{"formula": "Mg3Ni2Ga", "sg": "Fd-3m", "case": "neutral C interstitial, 24-atom cell", "xc": "PBEsol+DMFT", "maximum dynamically screened moment of a d shell in the paramagnetic state [Bohr magnetons]": 0.047, "largest equal-time local magnetic moment of any d shell [Bohr magnetons]": 0.927}
{"formula": "Tl2CuAgCl6", "sg": "I4/mmm", "xc": "DFT (PBEsol)", "DOS near E_F (about ±0.4 eV) [states/eV per atom]": 0.244}
{"formula": "(100)-oriented GaZn2AgO4 surface", "sg": "I-42m", "case": "t_film = 12.0 Å", "xc": "DFT (r2SCAN)", "specific surface energy [J/m2]": 1.31}
{"formula": "As2O3", "sg": "C2", "case": "Ge substitutional on As, 1 out of 12", "xc": "r2SCAN+D3(BJ)", "cell length a [angstrom]": 8.453, "cell length b [angstrom]": 4.522, "lattice constant c [angstrom]": 5.176, "average distance from the impurity site to the 3 nearest atoms [angstrom]": 1.786, "relative variation of the volume per atom [%]": 0.621}
{"formula": "α-PbO", "case": "Zr substitutional on Pb, 1 out of 16", "experiment": "undoped PbO (tetragonal alpha-PbO, P4/nmm): band gap 1.9 eV (optical measurement)", "xc": "hybrid DFT (HSE06)", "computed max. energy gap near E_F [eV]": 1.841, "computed energy separation between the highest filled and lowest empty states [eV]": 0.000}
{"formula": "IrW", "case": "thin film exposing the (110) face, film thickness ~8 Å, {100}-oriented with respect to the parent cubic axes, Ni in place of the outermost Ir", "xc": "DFT (r2SCAN)", "DOS near E_F (about ±0.2 eV) [states/eV per atom]": 0.672}
{"formula": "BaAu3Ge", "sg": "C2/m", "case": "Zn substituting for Au (4-fold site), 1 in 18", "xc": "hybrid DFT (HSE06)", "DOS near E_F (about ±0.4 eV) [states/eV per atom]": 0.345}
{"formula": "Rh2PdSe4", "sg": "I4_1/amd", "case": "neutral vacancy on the Rh sublattice, 28-atom cell, μ_i = μ_i(pure element)", "xc": "OFR2", "remark": "doubtful: it includes the strain energy of another functional's geometry", "formation energy E_f [eV]": 2.31}
{"formula": "Nowotny–Juza ZnLiAs", "case": "neutral As self-interstitial, supercell size: 48 atoms", "xc": "DFT (PBEsol)", "cell spin magnetic moment [Bohr magnetons]": 0.926, "highest spin magnetic moment among all atomic sites [Bohr magnetons]": 0.149}
{"formula": "Al3AsSb2", "sg": "P63mc", "case": "(10-10) surface, 3.7 Å film", "xc": "HSEsol", "computed bandgap energy [eV]": 2.20}
{"formula": "Pt3Fe2VTi6N3", "sg": "C2/m", "xc": "MACE-MPA-0 (machine-learned potential)", "formation enthalpy [eV atom⁻¹]": -1.04}
{"formula": "(10-10)-oriented Zn2IrY3Mg3 surface", "sg": "P-62m", "case": "t_film = 18.5 Å", "xc": "hybrid DFT (HSE06)", "computed bandgap energy [eV]": 0.00}
{"formula": "(010)-oriented SrS3 surface", "sg": "Aea2", "case": "t_film = 12.1 Å", "xc": "HISS", "computed lowest direct bandgap [eV]": 2.710}
{"formula": "Eu2PI", "sg": "R-3m", "xc": "DFT (r2SCAN)", "spin polarisation of the electronic states near the Fermi level [%]": 99.44, "highest spin magnetic moment among all atomic sites [Bohr magnetons]": 6.873}
{"formula": "GaInSeTe", "sg": "P3m1", "case": "2D sheet, 1-layer-thick film", "xc": "TASK", "remark": "doubtful", "electron affinity (EA) [eV]": 4.08}
{"formula": "(110)-oriented AlCuIrHf surface", "sg": "F-43m", "case": "t_film = 4.4 Å", "xc": "hybrid DFT (HSE06)", "computed bandgap energy [eV]": 0.00}
{"formula": "TiIn3Sc3Se8", "sg": "R-3m", "case": "Cd substitutional on In, 1 out of 6", "xc": "DFT (PBEsol)", "remark": "doubtful", "cell spin magnetic moment [Bohr magnetons]": 0.341, "highest spin magnetic moment among all atomic sites [Bohr magnetons]": 0.075}
{"formula": "Al6Co5Fe", "sg": "Cmmm", "case": "neutral Al-on-Co antisite defect (site 3 of 3), 36-atom cell, μ_i = μ_i(pure element)", "xc": "SevenNet-0 (machine-learned potential)", "formation energy E_f [eV]": 1.17}
{"formula": "Al2PAs", "sg": "Pmn21", "case": "(100) surface, 3.9 Å film", "xc": "DFT (LDA)", "ionization potential (IP) [eV]": 6.00}
{"formula": "In2La6N", "sg": "Fm-3m", "xc": "r2SCAN+SOC", "DOS near E_F (about ±0.4 eV) [states/eV per atom]": 0.927}
{"formula": "CaHf4S8", "sg": "R-3m", "case": "Cr substituting for Hf (site 1 of 2), 1 in 8", "xc": "DFT (r2SCAN)", "DOS near E_F (about ±0.4 eV) [states/eV per atom]": 0.322, "spin polarisation of the electronic states near the Fermi level [%]": 23.17, "cell spin magnetic moment [Bohr magnetons]": 3.707, "highest spin magnetic moment among all atomic sites [Bohr magnetons]": 3.446}
{"formula": "TiBaAs2O8", "sg": "P-3", "case": "Cl substitutional on O (4-fold site), 1 out of 24", "xc": "DFT (r2SCAN)", "cell spin magnetic moment [Bohr magnetons]": 1, "highest spin magnetic moment among all atomic sites [Bohr magnetons]": 0.258}
{"formula": "SnPt5P", "sg": "P4/mmm", "xc": "HSE12", "DOS near E_F (about ±0.4 eV) [states/eV per atom]": 0.252}
{"formula": "GaCuMg4", "sg": "C2/c", "xc": "DFT (LDA)", "DOS near E_F (about ±0.4 eV) [states/eV per atom]": 0.385}
{"formula": "Sn7Ge4Si", "sg": "P3m1", "case": "neutral vacancy on the Ge sublattice (site 3 of 4), supercell size: 36 atoms", "xc": "DFT (r2SCAN)", "average outward movement of the atoms coordinating the defect site [angstrom]": -0.377, "maximum atomic displacement in the host lattice [angstrom]": 0.625}
{"formula": "(100)-oriented KHI2 surface", "sg": "I4/mcm", "case": "t_film = 7.9 Å", "xc": "hybrid DFT (HSE06)", "computed lowest direct bandgap [eV]": 5.048}
{"formula": "MgCdIn4O8", "sg": "R3m", "case": "neutral O vacancy (next to 3 In and 1 Mg), 28-atom cell, from the pure elements", "xc": "MACE-MPA-0 (machine-learned potential)", "formation energy E_f [eV]": 4.58}
{"formula": "(11-20)-oriented Zr2O surface", "sg": "P-3m1", "case": "t_film = 8.2 Å", "xc": "HSE12", "DOS near E_F (about ±0.2 eV) [states/eV per atom]": 0.348}
{"formula": "GaAlGe4Sb2", "sg": "I-4", "xc": "DFT (r2SCAN)", "crystal density [g/cc]": 4.992, "average nearest-neighbour interatomic distance [angstrom]": 2.524, "cell length a [angstrom]": 5.930, "lattice constant c [angstrom]": 11.94, "Ga–neighbour distance averaged over the 4 closest atoms [angstrom]": 2.472, "Al–neighbour distance averaged over the 4 closest atoms [angstrom]": 2.495}
{"formula": "AgBaTeF", "sg": "P4/nmm", "case": "Mn substitutional on Ag, 1 out of 8", "xc": "DFT (r2SCAN)", "cell spin magnetic moment [Bohr magnetons]": 4.074, "highest spin magnetic moment among all atomic sites [Bohr magnetons]": 4.042}
{"formula": "(110)-oriented CrMoTa4 surface", "sg": "P4/mmm", "case": "t_film = 8.9 Å", "xc": "hybrid DFT (HSE06)", "work function [eV]": 4.79}
{"formula": "V2NbTa3C6", "sg": "P4mm", "case": "Hf substitutional on vanadium (site 1 of 2), 1 out of 8", "xc": "r2SCAN-L", "remark": "doubtful: it includes the strain energy of another functional's geometry", "substitution energy E_sub [eV]": -1.30}